Calculated properties

As2Te3, sheet, biaxial in-plane strain ε = +1.6% by CHGNet 0.3.0 (machine-learned potential) → lowest q = 0 optical phonon frequency ν_opt (minus sign if imaginary) -43.02 cm^-1
rhombohedral FeInO3 [R32] by PBEsol (remark: not the ground state) → formation energy from the elements -1.3 eV/atom
tetragonal ScInN2 [P4/mmm], -1% [110] uniaxial strain by r2SCAN → lowest q = 0 optical phonon frequency ν_opt (minus sign if imaginary) 157.2 cm^-1
trigonal Ta3RuS7Se [P3m1] by PBE+D3(BJ) → ρ_calc 7.256 g/cc, mean nearest-neighbor separation 2.450 Å, a-axis length 3.321 Å, unit cell dimension c 22.70 Å, mean bond length between the Ru site and its 6 nearest neighbours 2.371 Å
rhombohedral FeF3, +2.25% [11-20]/[1-100] shear strain by MACE-MPA-0 (machine-learned potential) → energy relative to the unstrained structure 1.070 meV/atom, τ 1.054 GPa
InAl2NP2 [I-4m2] by PET-OMAD-S (machine-learned potential) → formation energy from the elements -0.5 eV/atom
monoclinic InGaP2 [Cm], at p = 0.5 GPa by PBEsol → theoretical E_g^dir 1.050 eV; vs lab value: Ga0.5In0.5P (alloy, F-43m) at ambient pressure: band gap = 1.98 eV
monoclinic Pb4Se3Te [C2/m], (100) in-plane biaxial strain of +1.5% by PBE (remark: doubtful: the gap is so narrow that the bands may be crossed or inverted) → theoretical E_g^dir 0.256 eV
monoclinic Ti2NbVO8 [Cm] by PBEsol → maximum local spin moment 1.328 Bohr magnetons
rhombohedral LiAgCl2 [R3m] by optB88-vdW → atomic volume 24 A^3/atom
orthorhombic CsO [Immm] by PBEsol → lowest q = 0 optical phonon frequency ν_opt (minus sign if imaginary) 69.68 cm^-1, orientationally averaged electronic relative permittivity ε_r,∞ 3.289, orientationally averaged refractive index in the long-wavelength limit 1.814
face-centered cubic Au, at p = 16 GPa by EAM (force field) → atomic volume 16 A^3/atom; vs lab value: Au (Fm-3m) at ambient pressure: volume = 16.96 Å³/atom (diffraction)
monoclinic Ga3PAsSb [Cm] by PBE+D3(BJ) (remark: doubtful: it includes the strain energy of another functional's geometry) → formation energy from the elements -0.2 eV/atom
Sn3Se4S2, sheet, in-plane uniaxial ε = +2%, ⊥ shortest lattice translation, other dimensions kept constant by r2SCAN → IP 6.6 eV
hexagonal RuTiSn [P6_3/mmc] by PBEsol (remark: doubtful: it includes the strain energy of another functional's geometry) → formation energy from the elements -0.4 eV/atom
Nb2Cr2CN [P4mm] by r²SCAN+rVV10 → atomic volume 11 A^3/atom
NbWSTe3 [P3m1] by vdW-DF-cx → formation energy from the elements -0.4 eV/atom
B27 FeB by PBEsol → spin polarization near the Fermi level -76.28 %, maximum local spin moment 1.178 Bohr magnetons; vs lab value: ordered moment = 1.1 μB (for Fe, 4 K, magnetisation)
monoclinic SnSSe [C2], C2 site ordering by MS2 (remark: doubtful: it includes the strain energy of another functional's geometry) → total energy with respect to the I212121-ordered phase 0.812 meV/atom
monoclinic Na5VO5 [C2/c] by PBE+U → a-axis length 6.235 Å, unit-cell edge length b 10.10 Å, unit cell dimension c 9.967 Å, conventional unit cell angle β 107.3 deg
tetragonal Ba2NbSnO6 [P4/mmm] by SevenNet-l3i5 (machine-learned potential) (remark: without LO-TO splitting) → highest phonon wavenumber at q = 0 (without LO–TO splitting) 554 cm^-1
trigonal YLuO3 [P3m1] by PBE → theoretical E_g^dir 4.262 eV
cubic CsW2S6 [Fd-3m] by PBEsol (remark: doubtful: it includes the strain energy of another functional's geometry) → formation energy from the elements -0.5 eV/atom
monoclinic Y2Sc3N5 [C2/m], (100) biaxial strain, ε_∥ = +3%, ε_⊥ = 0 by r2SCAN → energy relative to the unstrained structure 30.63 meV/atom, ⟨σ_∥⟩ (tension positive) 12.26 GPa
orthorhombic TiWO5 [Amm2] by PBE (remark: doubtful: it includes the strain energy of another functional's geometry) → formation energy from the elements -2.4 eV/atom
spinel MgGa2O4, (001) in-plane biaxial strain of +1.5% by revPBE → energy relative to the unstrained structure 2.460 meV/atom, ⟨σ_∥⟩ (tension positive) 2.374 GPa
trigonal K4SbTaO6 [P3] by r2SCAN → G_Hill 14.05 GPa, VRH Young's modulus 38.14 GPa, elastic stiffness constant C11 87.81 GPa, elastic stiffness constant C12 40.82 GPa, elastic stiffness constant C13 3.47 GPa
BiSbSe2Te, sheet, uniaxial ε = +4% along the shortest lattice translation by r²SCAN+D3(BJ) → conduction band minimum below the vacuum level 4.9 eV
monoclinic PbMg5S3Se3 [Cm] by r2SCAN (remark: doubtful) → hole conductivity effective mass (directional harmonic mean) 1.174 m_e
tetragonal Li2HgSiTe4 [I-42m] by PBEsol → K_0 30 GPa
hexagonal CuO [P6_3/mmc], at p = 1 GPa by PBE → theoretical electronic band gap 0.0 eV
hexagonal La5Sb3 [P6_3/mcm] by PBE → lowest q = 0 optical phonon frequency ν_opt (minus sign if imaginary) 49.30 cm^-1